How well do first-principles methods describe Au2Pb (Fd-3m)?

Lattice constant a. Calculations give 8.116 Å with DFT (PBE), 8.047 Å with DFT (r2SCAN) and 7.952 Å with DFT (PBEsol). Experiment gives 7.911 Å (cubic Laves, 298 K, powder X-ray diffraction), 7.91 Å (C15 (Cu2Mg type)) and 7.914 Å (cubic Laves phase, 300 K, x-ray diffraction).

Band gap. Calculations give 0.00 eV with HSE06+D3(BJ), 0.00 eV with mBJ, 0.00 eV with rSCAN, 0.00 eV with SCAN, 0.00 eV with LDA (VWN), 0.00 eV with DFT-LDA, 0.00 eV with TPSS, 0.00 eV with DFT (PBE), 0.00 eV with PBE+rVV10L, 0.00 eV with DFT (r2SCAN), 0.00 eV with hybrid DFT (HSE06), 0.00 eV with revPBE, 0.00 eV with WC and 0.00 eV with DFT (PBEsol). Experiment gives 0 eV (a metal, no gap).

Volume. Calculations give 22.28 Å³/atom with SevenNet-0 (machine-learned potential), 22.26 Å³/atom with DFT (PBE), 21.07 Å³/atom with SCAN, 22.49 Å³/atom with MACE-MPA-0 (machine-learned potential), 20.93 Å³/atom with AM05, 21.03 Å³/atom with revTPSS, 21.29 Å³/atom with WC, 21.84 Å³/atom with PET-MAD-S 1.6 (machine-learned potential), 22.23 Å³/atom with PET-OMat-S (machine-learned potential), 20.96 Å³/atom with DFT (PBEsol), 20.58 Å³/atom with DFT-LDA, 21.09 Å³/atom with EAM (force field), 21.71 Å³/atom with DFT (r2SCAN) and 20.91 Å³/atom with PET-OMAD-S (machine-learned potential). In the lab it is 20.75 Å³/atom (diffraction).

Formation energy. Calculations give -0.086 eV/atom with PET-OMat-S (machine-learned potential), -0.082 eV/atom with SevenNet-0 (machine-learned potential), -0.052 eV/atom with PET-MAD-S 1.6 (machine-learned potential) and -0.058 eV/atom with DFT (r2SCAN). In the lab it is -9.3 kJ/mol, or -0.03213 eV/atom (formation enthalpy, 298 K, drop solution calorimetry in liquid lead) and -9.29 kJ/mol, or -0.0321 eV per atom (formation enthalpy, at 298 K, by solution calorimetry in liquid lead).

Plasma energy. Calculations give 2.55 eV with DFT (r2SCAN). In the lab it is 3.9 eV (single crystal, reflectivity).